Computed values

Formula & Space group & Functional & Result & experiment \\
\hline
Rb2Zn3Te4 & Ibam & hybrid DFT (HSE06) & calculated Eg (direct) 2.62 eV; calculated density 4.77 g/cm^3; energy relative to competing phases 5 meV per atom & - \\
stannite HgCu2GeS4 & - & hybrid DFT (HSE06) & calculated Eg (direct) 1.18 eV; calculated density 5.44 g/cm^3; energy relative to competing phases -22 meV per atom & density = 5.5339 g/cm³ (low-temperature tetragonal, calculated from X-ray cell); HgCu2GeS4 (high-temperature orthorhombic, Pmn21): band gap = 1.6 eV \\
erniggliite (SnTl2As2S6) & - & hybrid DFT (HSE06) & calculated Eg (direct) 1.78 eV & band gap = 1.68 eV (powder, diffuse reflectance) \\
KLaTi2O6 & Amm2 & hybrid DFT (HSE06) & calculated Eg (direct) 3.68 eV & - \\
tetragonal K3GeClF6 & #127 & hybrid DFT (HSE06) & calculated Eg (direct) 6.75 eV & - \\
tetragonal CeCl2F2 & #139 & hybrid DFT (HSE06) & calculated Eg (direct) 2.99 eV & - \\
monoclinic Mg2CuI2Br3 & #11 & hybrid DFT (HSE06) & calculated Eg (direct) 3.35 eV & - \\
trigonal bromine monochloride (BrCl) & #144 & HSE06+D3 & calculated Eg (direct) 2.91 eV; calculated density 3.15 g/cm^3; energy relative to competing phases 15 meV per atom & - \\